Nb-site Ta (Ta_{Nb}) in KNaLaNbO5 (space group P4/nmm, #129) (1 in 4) was studied in hybrid DFT (HSE06), where its computed maximum gap around the Fermi energy equals 5.106 eV and its computed E_gap (HOMO-LUMO) equals 5.106 eV. Se-site I (I_{Se}) (next to 1 Ag, 2 Ga and 1 Mg) in MgAgGaSe3 (space group Cm, #8) (16.7% I) was studied in hybrid DFT (HSE06), where its computed maximum gap around the Fermi energy equals 1.071 eV and its computed E_gap (HOMO-LUMO) equals 0.000 eV. Within hybrid DFT (HSE06), Bi substituting for Te in RuSeTe (space group P21/c) (1 in 8) is found to have a computed maximum gap around the Fermi energy of 0.812 eV and a computed E_gap (HOMO-LUMO) of 0.000 eV. Within hybrid DFT (HSE06), potassium hexachloromanganate(II) (K4MnCl6) (space group Im-3m, #229) is found to have a computed maximum gap around the Fermi energy of 4.640 eV, a computed E_gap (HOMO-LUMO) of 4.640 eV and a largest single-site spin moment (m_max) of 4.627 μB. Within RS-DDH, Zn2GeSi2O8 (space group C2/m, #12) is found to have a computed maximum gap around the Fermi energy of 5.943 eV and a computed E_gap (HOMO-LUMO) of 5.943 eV. Within hybrid DFT (HSE06), Mg-site Pd (Pd_{Mg}) in dimagnesium carbide (Mg2C) (space group Fm-3m, #225) (3.85% Pd) (remark: doubtful: this method may have relaxed the cell to another structure than the given one) is found to have a computed maximum gap around the Fermi energy of 0.725 eV and a computed E_gap (HOMO-LUMO) of 0.548 eV. Within HSE03, potassium tantalate (KTaO3) (space group Pm-3m, #221) is found to have a computed maximum gap around the Fermi energy of 3.240 eV and a computed E_gap (HOMO-LUMO) of 3.240 eV. Experimentally, it has a band gap of 3.5 eV (perovskite). Te-site Se (Se_{Te}) in ScAgTe2 (space group P-3m1, #164) (25% Se) was studied in hybrid DFT (HSE06), where its computed maximum gap around the Fermi energy equals 0.900 eV and its computed E_gap (HOMO-LUMO) equals 0.900 eV. Within HSEsol, a neutral Cu interstitial in CsMnO6At (space group P312) (27-atom cell) is found to have a computed maximum gap around the Fermi energy of 1.209 eV, a computed E_gap (HOMO-LUMO) of 0.000 eV, a net spin magnetisation per cell of 8 μB and a largest single-site spin moment (m_max) of 2.870 μB. Ge substituting for As in ScAsO3 (space group R3m) (1 in 7) was studied in r²SCAN-L, where its computed maximum gap around the Fermi energy equals 2.737 eV and its computed E_gap (HOMO-LUMO) equals 1.280 eV. Within sX-LDA, a neutral vacancy on the Al sublattice (V_{Al}) in InAl2As3 (space group Cmc21, #36) (36-atom cell) is found to have a computed maximum gap around the Fermi energy of 0.836 eV and a largest single-site spin moment (m_max) of 0.326 μB. Se substituting for Cl (site 2 of 3) in MoSCl3 (space group P-1) (1 in 24) was studied in HSE06+D3(BJ), where its computed maximum gap around the Fermi energy equals 1.679 eV, its computed E_gap (HOMO-LUMO) equals 1.679 eV, its net spin magnetisation per cell equals 7 μB and its largest single-site spin moment (m_max) equals 0.907 μB. Within DFT (r2SCAN), Cu-site Ge (Ge_{Cu}) in cuprite (cuprous oxide) (3.12% Ge) is found to have a computed maximum gap around the Fermi energy of 0.541 eV and a computed E_gap (HOMO-LUMO) of 0.000 eV. In experiments on undoped Cu2O (Pn-3m), the band gap is 2.17 eV. Y3Sc5N8 (space group Pm) was studied in hybrid DFT (HSE06), where its computed maximum gap around the Fermi energy equals 0.931 eV and its computed E_gap (HOMO-LUMO) equals 0.931 eV. Within DFT-PBEsol, Na2MnTeO6 (space group R3, #146) is found to have a computed maximum gap around the Fermi energy of 1.093 eV and a computed E_gap (HOMO-LUMO) of 1.093 eV. Within DFT (r2SCAN), Al-site Zn (Zn_{Al}) in In2GaAlP4 (space group I-42m, #121) (1 in 4) is found to have a computed maximum gap around the Fermi energy of 1.757 eV and a computed E_gap (HOMO-LUMO) of 0.000 eV. In the lab, undoped Al0.25Ga0.25In0.5P (alloy, F-43m) shows a band gap of 2.25 eV (disordered alloy, at direct-indirect crossover composition). Cd4HgS2Se3 (space group P1, #1) was studied in r²SCANh, where its computed maximum gap around the Fermi energy equals 1.343 eV and its computed E_gap (HOMO-LUMO) equals 1.343 eV. Within DFT (r2SCAN), a 2D slab of VMoNbS6 is found to have a computed maximum gap around the Fermi energy of 1.043 eV and a computed E_gap (HOMO-LUMO) of 0.066 eV. Li-site B (B_{Li}) in antifluorite lithium oxide (1 in 32) was studied in TASK, where its computed maximum gap around the Fermi energy equals 4.508 eV and its computed E_gap (HOMO-LUMO) equals 4.508 eV. Experimentally, undoped Li2O (Fm-3m) has a band gap of 8.0 eV. Within SOGGA, Hf substituting for Y in YAgSe2 (space group P212121) (1 in 8) is found to have a computed maximum gap around the Fermi energy of 0.686 eV and a computed E_gap (HOMO-LUMO) of 0.000 eV. Cd-site Mn (Mn_{Cd}) (site 1 of 2) in ordered Mg0.25Cd0.75Te (space group Pmm2, #25) (1 in 12) was studied in DD-r²SCANH, where its computed maximum gap around the Fermi energy equals 2.346 eV, its computed E_gap (HOMO-LUMO) equals 2.346 eV, its net spin magnetisation per cell equals 5 μB and its largest single-site spin moment (m_max) equals 4.608 μB. Within DFT-PBEsol, Ge substituting for Sn in BeSnPAs (space group I212121) (1 in 8) is found to have a computed maximum gap around the Fermi energy of 0.537 eV and a computed E_gap (HOMO-LUMO) of 0.537 eV. Ga-site C (C_{Ga}) in chalcopyrite copper gallium sulfide (25% C) was studied in DFT (r2SCAN), where its computed maximum gap around the Fermi energy equals 0.448 eV and its computed E_gap (HOMO-LUMO) equals 0.448 eV. Experimentally, undoped CuGaS2 (chalcopyrite, I-42d) has a band gap of 2.5 eV (298 K). K-site Ca (Ca_{K}) in K2Na3AuO4 (space group C2/m, #12) (1 in 6) was studied in hybrid DFT (HSE06), where its computed maximum gap around the Fermi energy equals 2.381 eV, its net spin magnetisation per cell equals 1 μB and its largest single-site spin moment (m_max) equals 0.222 μB. Within hybrid DFT (HSE06), a neutral Zn vacancy (site 3 of 8) in Zn8SSe7 (space group P3m1) (48-atom cell) (remark: doubtful: the moment doesn't fit the electron count, so bands are partly filled on this k-mesh) is found to have a computed maximum gap around the Fermi energy of 1.733 eV, a computed E_gap (HOMO-LUMO) of 0.000 eV, a net spin magnetisation per cell of 0.502 μB and a largest single-site spin moment (m_max) of 0.095 μB. Within GAM, W-site Nb (Nb_{W}) in triclinic copper tungstate (1 in 4) (remark: not the ground state) is found to have a computed maximum gap around the Fermi energy of 1.752 eV and a computed E_gap (HOMO-LUMO) of 0.000 eV. As measured, undoped CuWO4 (triclinic, wolframite-related, P-1) has a band gap of 2.3 eV (300 K, optical absorption). Pb substituting for In (site 2 of 3) in BiIn3Se6 (space group P21/m) (1 in 12) was studied in r²SCAN+rVV10, where its computed maximum gap around the Fermi energy equals 0.684 eV and its computed E_gap (HOMO-LUMO) equals 0.000 eV. Within DSH, S-site As (As_{S}) in LaSAt (space group R-3m, #166) (1 in 8) (remark: doubtful) is found to have a computed maximum gap around the Fermi energy of 1.655 eV. Hg2Zn5Se7 (space group Imm2, #44) was studied in HSE12, where its computed maximum gap around the Fermi energy equals 1.729 eV and its computed E_gap (HOMO-LUMO) equals 1.729 eV. Within hybrid DFT (HSE06), juangodoyite Na2CuC2O6 (space group P21/c, #14) (remark: doubtful) is found to have a computed maximum gap around the Fermi energy of 3.739 eV. Po-site As (As_{Po}) in rock-salt strontium polonide (1 in 16) was studied in hybrid DFT (HSE06), where its computed maximum gap around the Fermi energy equals 1.773 eV. Gd2SCl4 (space group C2/c, #15) was studied in DFT-PBEsol, where its computed maximum gap around the Fermi energy equals 1.798 eV and its computed E_gap (HOMO-LUMO) equals 1.798 eV.